First-principles data

At the r²SCAN level, RuSn₇Zn₈Cu₁₆Se₂₄S₈ (P1) shows a B_0 of 69 GPa.
Experiment gives PtS (P42/mmc) a formation enthalpy of -81.6 kJ/mol (cooperite). At the r2SCANh level, cooperite (platinous sulfide) shows a ΔH_f of -0.62 eV atom⁻¹.
Measurements on NaCl (Fm-3m) find a shear modulus of 14.7 GPa (295 K, Voigt-Reuss-Hill average of measured elastic constants). Measurements on NaCl (rock salt, Fm-3m) find a Young's modulus of 40 GPa. At the r²SCAN level, common salt (F-43m) shows a shear modulus μ of 3 GPa and a Young's modulus E of 8 GPa.
At the r²SCAN level, the (010) surface of FeCo4Ni8 (C2/m) shows a γ_surf of 2.52 J/m2.